LDA run on monoclinic Mo₂SSe₂Te (Pm), biaxially strained by +2% in the (001) plane finished: V/N = 20.4 Å³ per atom
PBEsol run on Mn2Co (P-3m1) (remark: doubtful) finished: incompressibility = 191 GPa
HISS run on monoclinic Ge₅Sn₃C₆ (Cm) finished: V/N = 15.9 Å³ per atom
r²SCAN run on tetragonal Zr₄Ta₃TiGe₄ (I4̄2m) finished: DOS near EF (about ±0.4 eV) = 0.486 states/eV per atom
r²SCAN run on cubic K₂CaZnF₆ (Fm3̄m) (remark: without LO-TO splitting) finished: highest optical phonon frequency at Γ = 525 cm^-1
r²SCAN+SOC run on tetragonal VPt (P4/nmm) finished: V/N = 14.4 Å³ per atom; vs experiment: VPt (P4/mmm): volume = 14.08 Å³/atom (diffraction)
LDA run on monoclinic CaInO₂Cl (C2/m) finished: E_f = -2.35 eV per atom
AM05 run on Ba2Bi2S5 (C2/m) finished: theoretical bandgap = 1.28 eV